Calculated properties

| formula | space group | functional | volume [Å³/atom] | measured |
|---|---|---|---|---|
| double perovskite Ba<sub>2</sub>LuNbO<sub>6</sub> | - | HSE06 | 15 | - |
| ordered MgTe<sub>0.75</sub>Se<sub>0.25</sub> | P-4m2 | HSE06+D3 | 30 | - |
| Ge<sub>7</sub>AsF<sub>32</sub> | I-43m | optB86b-vdW | 16 | - |
| NiAs-type nickel bismuthide | P6<sub>3</sub>/mmc | r2SCAN+rVV10 | 19 | - |
| La<sub>2</sub>Ni<sub>9</sub>Sb | Cmmm | r²SCAN | 15 | - |
| K4NiO4 | P42/nmc | r²SCAN | 18 | - |
| chalcopyrite copper indium telluride | - | HSEsol | 29 | volume = 29.33 Å³/atom (diffraction) |
| CaGa<sub>10</sub>O<sub>16</sub> | R3m | r²SCAN | 11 | - |
| MgPt<sub>7</sub>(SO<sub>4</sub>)<sub>8</sub> | P-1 | r²SCAN | 14 | - |
| Ca3Pt2Ge3 | Cmcm | GGA-PBEsol | 21 | - |
| CeZnGeO | P4/nmm | r²SCAN | 17 | - |
| Na<sub>2</sub>ZnBr<sub>4</sub> | Pnma | r2SCAN+rVV10 | 29 | volume = 29.81 Å³/atom (diffraction) |
| cobalt sulfarsenide | Pmn2<sub>1</sub> | r2SCAN+rVV10 | 15 | CoAsS (Pca21): volume = 14.49 Å³/atom (diffraction) |
| SrRh<sub>2</sub>Al<sub>3</sub> | P6/mmm | r²SCAN | 18 | - |
| kesterite copper zinc silicon sulfide | I-4 | r²SCAN | 18 | Cu2ZnSiS4 (Pmn21): volume = 18.26 Å³/atom (296 K, diffraction) |
| Sc<sub>2</sub>SnTe<sub>4</sub> | C2/m | r2SCAN+rVV10 | 32 | - |
| wurtzite cadmium telluride | P6<sub>3</sub>mc | HSE06+D3 | 34 | CdTe (F-43m): volume = 34.01 Å³/atom (diffraction) |
| ZnNiMnO<sub>4</sub> | Imma | r2SCAN+U | 10 | - |
| TlSbP<sub>2</sub>S<sub>6</sub> | P2<sub>1</sub> | r2SCAN+rVV10 | 24 | - |
| Sr<sub>6</sub>HfO<sub>8</sub> | Fm-3m | r2SCAN0 | 17 | - |
| AgGe<sub>63</sub> | P-43m | r²SCAN | 23 | - |
| SrNi<sub>2</sub>Ge | P6<sub>3</sub>/mmc | r²SCAN | 19 | - |
| Y<sub>2</sub>PbS | I4<sub>1</sub>/amd | r²SCAN | 26 | - |
| Ta<sub>2</sub>MoS<sub>6</sub> | Cm | r2SCAN+rVV10 | 19 | - |